LDA gives 4H-SnS2 (at p = 4.5 GPa) an average volume per atom of 19.7 Å³ per atom. LDA predicts that the yttrium chromium nitride Y2CrN (space group #166) (-1.5% (0001) biaxial strain) has a magnetization M of 0.94 μB/atom. HSE06 predicts that Zn4SeS2Te (space group #8) (ε_[100] = +3.6%, uniaxial) has an average volume per atom of 23.3 Å³ per atom. GW (G₀W₀@HSE06) gives ScInN2 (space group R3m) a calculated Eg (direct) of 2.467 eV. HSE06 gives the tantalum cobalt boride TaCo2B2 (space group #139) a N(E) within ~0.2 eV of EF of 0.327 states/eV per atom, a Voigt–Reuss–Hill shear modulus of 216.4 GPa, a Hill Young's modulus EH of 530.8 GPa, a single-crystal elastic constant C11 of 547.9 GPa, a single-crystal elastic constant C12 of 222.3 GPa and a single-crystal elastic constant C13 of 195.2 GPa. PET-OMAD-S (machine-learned potential) predicts that TaNbRu2 (space group Imma) has a B0 of 246 GPa. r2SCAN predicts that AlB2-type YB2 (space group P6/mmm) has a formation enthalpy of -0.64 eV atom⁻¹. HSE06+BSE gives the barium zirconium lead oxide Ba2ZrPbO6 (space group #225) (ε_[111] = -0.5%, uniaxial) a 589 nm refractive index with excitonic contributions included of 2.224. PBEsol predicts that Nb4CN (space group #65) (constrained to the Hf4CN lattice) has a calculated energy band gap of 0.00 eV. LDA predicts that the lithium gold fluoride LiAuF4 (space group #140) has a single-crystal elastic constant C44 of 24.71 GPa. PBEsol predicts that the magnesium titanium oxide Mg6TiO8 (space group #225) (uniaxial strain ∥ [001]: +1.5%, transverse dimensions constant) (remark: without LO-TO splitting) has a highest phonon wavenumber at q = 0 (without LO–TO splitting) of 645 cm⁻¹. PBEsol gives the yttrium molybdenum oxide Y6MoO12 (space group #148) (ε_[11-20] = -1.5%, uniaxial) a calculated energy band gap of 2.30 eV. r2SCAN predicts that Cu2Y2Te3S (space group #8) (remark: doubtful) has a conduction-band effective mass of 0.52 m₀. r2SCAN gives Ta3Cu intermetallic (space group #123) a N(E) within ~0.2 eV of EF of 0.891 states/eV per atom and a mean Fermi velocity ⟨vF⟩ of 3.647 10⁵ m/s. LDA predicts that Ta3W2Mo intermetallic (space group #123) (remark: doubtful: it includes the strain energy of another functional's geometry) has a formation enthalpy of -0.11 eV atom⁻¹. SCAN predicts that Ga3SbTe2 (space group #164) has an average volume per atom of 24.4 Å³ per atom. rev-vdW-DF2 predicts that Ba2OsBiO6 (space group R-3) (-1.5% uniaxial strain along [1-100]) (remark: not the ground state) has a largest single-site spin moment (m_max) of 1.988 μ_B. GFN1-xTB (tight binding) predicts that AlGa4P4As (space group #119) has a B0 of 67 GPa. AM05 gives ScPt2Sn intermetallic (space group #123) an average volume per atom of 17.4 Å³ per atom. In experiments on ScPt2Sn (Fm-3m), the volume is 17.28 Å³/atom (diffraction). r²SCAN0 gives cubic BAs (space group F-43m) (+1.12% shear strain between [110] and [001]) a calculated Eg (direct) of 4.694 eV. In experiments on unstrained BAs (zinc blende, F-43m), the smallest direct gap is 4.12 eV (300 K, spectroscopic ellipsometry). optB88-vdW predicts that the copper silver aluminum telluride CuAgAl2Te4 (space group #82) has an E_mix (ref. AgAlTe2 and CuAlTe2, both I-42d) of 5.729 meV/atom. r2SCAN predicts that Hf2TiRh intermetallic (space group #123) (constrained to the Hf2MnRh lattice) has an average nearest-neighbor distance of 2.747 Å and an average of the 8 shortest interatomic distances from the Ti site of 2.803 Å. HSE06 gives La2OSe2 (space group #72) a formation enthalpy of -2.78 eV atom⁻¹. rigid-ion Morse (force field) gives the titanium tin oxide Ti2SnO6 (space group #46) a B0 of 24 GPa.